DFT-PBEsol gives Na3La3S3Te2Se in Cm a V/N of 28 Å³ per atom.
MS1 predicts that IrPtAl2 in Fm-3m has a V/N of 14 Å³ per atom.
DFT-r2SCAN gives Y6Mg2AlIn3 in I4mm a V/N of 26 Å³ per atom.
DFT-HSE06 predicts that MgSb4O8 in P-1 has a V/N of 14 Å³ per atom.
DFT-PBEsol gives ScPt2Cd in I-4m2 a V/N of 17 Å³ per atom.
MS2 predicts that InAl2NAs2 in I-4m2 (+1% biaxial strain in the (001) plane) has a V/N of 19 Å³ per atom.
r2SCAN+rVV10 gives Ni4Au in C2/m a V/N of 12 Å³ per atom.
r2SCAN+D3(BJ) gives V2S3Se in Pm a V/N of 18 Å³ per atom.
PET-OMAD-S (machine-learned potential) gives PdPt3As8 in R-3 a V/N of 18 Å³ per atom.
rVV10 gives Hf3S3Se2Te in P3m1 a V/N of 25 Å³ per atom.
DFT (LDA) gives Sc2SeS in R-3m a V/N of 18 Å³ per atom.
DFT-r2SCAN gives Hf3Pt3Ge2C in I-4m2 a V/N of 18 Å³ per atom.
r2SCAN+D3(BJ) predicts that Mg2BrI3 in Pm (+3% uniaxial strain along [010]) has a V/N of 33 Å³ per atom.
HSE12s predicts that Pb2SSe in C2/m (-3% biaxial strain in the (001) plane) has a V/N of 27 Å³ per atom.
PET-MAD-S 1.6 (machine-learned potential) gives LaYBi in P4/nmm a V/N of 32 Å³ per atom.
optPBE-vdW gives CaPb2SnTe4 in P2/m (+1.2% uniaxial strain along [001]) a V/N of 35 Å³ per atom.
DFT-HSE06 predicts that Pt2CuAl in Cmmm has a V/N of 14 Å³ per atom.
DFT-r2SCAN predicts that Ba2AgCuAs2 in P-6m2 has a V/N of 27 Å³ per atom.
PET-OMat-S (machine-learned potential) predicts that MgHg4STe4 in I-4m2 (at 6 GPa) has a V/N of 30 Å³ per atom.
AM05 predicts that YNiSi in P-6m2 has a V/N of 17 Å³ per atom.
r2SCAN+rVV10 gives platinum(II) sulfide in P4_2/m (-1.5% uniaxial strain along [110]) a V/N of 17 Å³ per atom. When unstrained PtS (P42/mmc) is measured, the volume is 18.36 Å³/atom (diffraction).
MACE-MPA-0+D3(BJ) (machine-learned potential) gives InGaO3 in Cmc2_1 (+0.75% uniaxial strain along [100]) a V/N of 13 Å³ per atom. In experiments on unstrained InGaO3 (P63/mmc), the volume is 11.42 Å³/atom (diffraction).
DFT-r2SCAN gives α-tin in Fd-3m a V/N of 35 Å³ per atom. When it is measured, the volume is 34.19 Å³/atom (diffraction).
PET-OMat-S (machine-learned potential) gives NiAs-type barium oxide in P6_3/mmc (-2.4% uniaxial strain along [1-100]) a V/N of 21 Å³ per atom.